First-principles data

crystal; symmetry; case; functional; remark; result; observed
monoclinic HfS2Cl2; C2/m; -; B1WC; -; median optical transition energy 8.013 eV; -
tetragonal K2UO4(0 0 1) surface; I4/mmm; 6.6 Å thick; HSEsol; -; computed direct gap Eg,dir 4.161 eV; -
hexagonal PtSn; -; Ir-for-Pt substitution (Ir_Pt), site fraction 1/16; DFT (r2SCAN); -; "unit-cell parameter a 4.127 Å; c 5.486 Å; average distance from the dopant site to its 8 nearest neighbors 2.721 Å; change in average atomic volume -0.322 %"; -
orthorhombic Ti3WMo2B4; Amm2; neutral missing B atom (V_B) (site 1 of 3), 30-atom supercell, referenced to the pure elements; DFT (r2SCAN); -; formation energy 2.93 eV; -
hexagonal LiY3; P6_3/mmc; -; DFT (PBEsol); -; "density 3.970 g/cm^3; average nearest-neighbor distance 3.385 Å; unit-cell parameter a 6.941 Å; c 5.486 Å; mean nearest-neighbour (NN) distance of lithium for a coordination number of 12 3.428 Å; mean nearest-neighbour (NN) distance of yttrium for a coordination number of 12 3.436 Å"; -
hexagonal WRuB4(11-20) surface; P-6m2; 4.4 Å thick; DFT (r2SCAN); -; "average nearest-neighbor distance 1.869 Å; extent of the slab's atomic coordinates along the surface normal 2.719 Å; minimum distance between any two atoms 1.694 Å"; -
orthorhombic Sr4TiCoO8; Cmmm; neutral missing Sr atom (V_Sr) (site 2 of 2), 28 atoms per supercell; DFT (PBEsol); -; "mean density of states in a window of roughly ±0.4 eV centred on EF 0.403 states/eV per atom; spin polarization around the Fermi energy -73.18 %; total spin moment ms of the cell 4 Bohr magnetons; maximum spin magnetic moment on a single atom 1.114 Bohr magnetons"; -
tetragonal VMoO5; P4/n; F-for-O substitution (F_O) (1-fold site), with 5% fluorine; B1WC; -; "computed largest energy gap near the Fermi level 1.910 eV; computed ε(lowest unoccupied) − ε(highest occupied) 1.910 eV; total spin moment ms of the cell 5 Bohr magnetons; maximum spin magnetic moment on a single atom 1.772 Bohr magnetons"; undoped VMoO5 (P4/n): optical gap = 0.9 eV (direct allowed extrapolation, lower of two edges, photoacoustic spectroscopy)
Cu3Au-type PdCu3; -; Cr-for-Pd substitution (Cr_Pd), site fraction 1/8; MACE-MPA-0 (machine-learned potential); -; energy of substitution 1.37 eV; -
monoclinic WGeAs; C2/m; -; DFT (r2SCAN); -; enthalpy of formation -0.01 eV per atom; -
TaMn3; P3m1; neutral Mn vacancy (site 2 of 5), 36-atom cell, Ta-rich; DFT (PBEsol); not the ground state; formation energy 2.55 eV; -
monoclinic Ag5Cu3; C2/m; Li-for-Cu substitution (Li_Cu) (12-fold site), site fraction 1/9; DFT (PBEsol); -; mean density of states in a window of roughly ±0.4 eV centred on EF 0.271 states/eV per atom; -
G-phase Ti6Co7Al16; -; neutral missing Co atom (V_Co) (site 1 of 2), 29 atoms per supercell; LDA (VWN); -; mean density of states in a window of roughly ±0.4 eV centred on EF 0.709 states/eV per atom; -
TiTaMoRh; F-43m; Mn substituting for Mo, 1 in 8; hybrid DFT (HSE06); doubtful: it includes the strain energy of another functional's geometry; energy of substitution 1.83 eV; -
trigonal Ge3SeTe2(11-20) surface; P3m1; 4.1 Å thick; LAK; -; electron affinity 3.97 eV; -
rhombohedral LiF2H; R-3m; -; hybrid DFT (HSE06); -; mean atomic volume 8.5 Å³/atom; -
tetragonal ordered Ba0.5Sr0.5AgTeF; P4mm; Se-for-Te substitution (Se_Te) (site 2 of 2), site fraction 1/8; DFT (r2SCAN); -; "unit-cell parameter a 4.418 Å; c 9.674 Å; average distance from the dopant site to its 4 nearest neighbors 2.825 Å; change in average atomic volume -1.382 %"; -
orthorhombic TlSbO4(0 1 0) surface; Cmmm; 10.8 Å thick; DFT (PBEsol); -; electron affinity 7.12 eV; -
HfZr2TiN4; P4mm; -; hybrid DFT (HSE06); -; mean density of states in a window of roughly ±0.4 eV centred on EF 0.307 states/eV per atom; -
Cs2MnBr6; Fm-3m; -; MACE-MPA-0 (machine-learned potential); -; mean atomic volume 37.7 Å³/atom; -
hexagonal TaGe2; P6_222; -; DFT (r2SCAN); -; "density 11.26 g/cm^3; average nearest-neighbor distance 2.660 Å; unit-cell parameter a 4.972 Å; c 6.743 Å; mean nearest-neighbour (NN) distance of tantalum for a coordination number of 10 2.792 Å"; density = 11.392 g/cm³ (CrSi2 type, X-ray density), a = 4.943 Å (CrSi2 type)
monoclinic Ca2Ru3O8; C2/m; -; DFT (r2SCAN); -; net spin moment 0.31 μB per atom; -
CoGe; R-3m; -; DFT (PBEsol); -; "vt (polycrystal) 1.780 km s⁻¹; Debye characteristic temperature from elastic data 263.1 K"; CoGe (P213): Debye temperature = 403 K (calorimetric, T^3 term of the low-temperature heat capacity)
orthorhombic Pd6CoAl2; Fmmm; -; SOGGA; -; net spin moment 0.25 μB per atom; -